[DFT-PBEsol] CoGa3Sc (space group Pm-3m, No. 221), neutral Sc on the Ga site (14-fold site), cell size N_atoms = 30: density of states within about 0.4 eV of the Fermi level = 0.579 states/eV per atom
[hybrid DFT (HSE06)] Fe3Ge (space group Fm-3m): density of states within about 0.4 eV of the Fermi level = 0.584 states/eV per atom, spin polarisation near the Fermi level = -64.08 %, largest spin moment on one atom = 3.060 μB; vs experiment: Fe3Ge (Pm-3m): ordered moment = 2.2 μB (for Fe, magnetization and Mossbauer spectroscopy)
[DFT-PBEsol] Ga6Ti (space group P63/mmc, No. 194), substitutional Nb on the Ti site, 1-in-6 replacement: density of states within about 0.4 eV of the Fermi level = 0.412 states/eV per atom
[DFT-PBEsol] CuEuSb (space group P63/mmc, No. 194), neutral Sb on the Cu site, cell size N_atoms = 24 (remark: doubtful: the average over energy may be far from the value at the Fermi level itself, and can even change the other way): density of states within about 0.4 eV of the Fermi level = 2.122 states/eV per atom, spin polarisation near the Fermi level = 91.13 %
[SOGGA11] Hf2Sc8Zr (space group P-1, No. 2), substitutional Nb on the Sc site (next to 2 Hf, 9 Sc and 1 Zr), 1-in-24 replacement: density of states within about 0.4 eV of the Fermi level = 1.548 states/eV per atom
[DFT (r2SCAN)] Hf3S3Se7Ta2 (space group P3m1, No. 156), substitutional F on the S site (site 2 of 3), 1-in-9 replacement: density of states within about 0.4 eV of the Fermi level = 0.356 states/eV per atom
[DFT-PBEsol] Mg3Rh4Ti (space group P4/mmm, No. 123): density of states within about 0.4 eV of the Fermi level = 0.416 states/eV per atom
[DFT (r2SCAN)] ScHfZr6 (space group Amm2), V substituting for Hf, 1 in 4: density of states within about 0.4 eV of the Fermi level = 0.934 states/eV per atom
[DFT (LDA)] Ir3Ti4 (space group P-1, No. 2), neutral vacancy on the Ir sublattice (site 3 of 3), cell size N_atoms = 28: density of states within about 0.4 eV of the Fermi level = 0.850 states/eV per atom
[DFT (r2SCAN)] Sr2RuCuO6 (space group R3) (remark: doubtful: the cell isn't fully relaxed): density of states within about 0.4 eV of the Fermi level = 0.420 states/eV per atom, spin polarisation near the Fermi level = 37.10 %, largest spin moment on one atom = 1.711 μB
[DFT-PBEsol] HfSiW (space group Pnma, No. 62), substitutional Mo on the W site, 25% Mo doping: density of states within about 0.4 eV of the Fermi level = 0.415 states/eV per atom
[r2SCAN+SOC] Chevrel-phase BiMo6Se8, neutral vacancy on the Mo sublattice, cell size N_atoms = 30: density of states within about 0.4 eV of the Fermi level = 0.390 states/eV per atom